{"formula": "rhombohedral AlInN2", "sg": "R3m", "case": "at a pressure of 1.5 GPa", "xc": "CHGNet 0.3.0+D3(BJ) (machine-learned potential)", "mean atomic volume [Å3/atom]": 12.9}
{"formula": "rhombohedral Na5Cl4Br", "sg": "R-3m", "case": "(0001) biaxial strain, ε = -1.2%", "xc": "PBEsol", "mean atomic volume [Å3/atom]": 22.4}
{"formula": "trigonal In2NP", "sg": "P3m1", "xc": "optB88-vdW", "mean atomic volume [Å3/atom]": 21.3}
{"formula": "InAl3O6", "sg": "R3", "xc": "PBEsol+D3(BJ)", "mean atomic volume [Å3/atom]": 9.4}
{"formula": "trigonal Sn2GeTe3", "sg": "P-3m1", "xc": "PBE", "mean atomic volume [Å3/atom]": 31.4}
{"formula": "hexagonal Mo2VN3", "sg": "P-6m2", "xc": "PBEsol", "mean atomic volume [Å3/atom]": 9.4}
{"formula": "PtPdNi2Si4", "sg": "Pm", "case": "-1.2% biaxial strain in the (100) plane", "xc": "PET-OMat-S (machine-learned potential)", "mean atomic volume [Å3/atom]": 13.5}
{"formula": "AlGaSb2", "sg": "P-4m2", "xc": "PBE+D3(BJ)", "mean atomic volume [Å3/atom]": 28.9}
{"formula": "TiSn2S3Se3", "sg": "P3m1", "xc": "vdW-DF", "mean atomic volume [Å3/atom]": 26.1}
{"formula": "cubic NiCdAg3Se4", "sg": "P-43m", "case": "+1% axial strain in the [001] direction", "xc": "PBE", "mean atomic volume [Å3/atom]": 25.4}
{"formula": "monoclinic GeSiO4", "sg": "C2", "xc": "PET-OMAD-S (machine-learned potential)", "mean atomic volume [Å3/atom]": 15.7}
{"formula": "AuBiF4", "sg": "Cmmm", "xc": "SevenNet-l3i5 (machine-learned potential)", "remark": "doubtful: it relaxed to a cell whose proportions differ from the given one's by over 8%", "mean atomic volume [Å3/atom]": 22.6}
{"formula": "Au2CuSn3", "sg": "C2/m", "xc": "PBE", "mean atomic volume [Å3/atom]": 22.3}
{"formula": "α-GeTe", "sg": "R3m", "case": "+3% biaxial strain in the (0001) plane", "xc": "PBE", "mean atomic volume [Å3/atom]": 28.8, "observed": "unstrained GeTe (Fm-3m): volume = 27.16 Å³/atom (diffraction)"}
{"formula": "trigonal ZrTiS4", "sg": "P-3m1", "case": "(0001) biaxial strain, ε = -1.2%", "xc": "r²SCAN+D3(BJ)", "mean atomic volume [Å3/atom]": 20.5}
{"formula": "trigonal GaYN2", "sg": "P3m1", "xc": "PBE", "mean atomic volume [Å3/atom]": 15.1}